DFT results

At the PET-OMat-S (machine-learned potential) level, B₂Co₃Lu in P6/mmm shows a mean atomic volume of 10.6 Å³/atom. As measured, it has a volume of 10.77 Å³/atom (diffraction).
At the EAM (force field) level, FeNi₆Pt in Pmm2 shows a Hill shear modulus of 65.07 GPa and an E_Hill of 174.1 GPa.
According to rigid-ion Morse (force field), Ba₂O₆TiZr in Fm-3m (-0.5% uniaxial strain along [110]) has a mean atomic volume of 13.7 Å³/atom.
At the CHGNet 0.3.0 (machine-learned potential) level, WMoO6 in Amm2 (-1% biaxial strain in the (001) plane) (remark: without LO-TO splitting) shows a highest optical phonon frequency at Γ of 917 cm-1.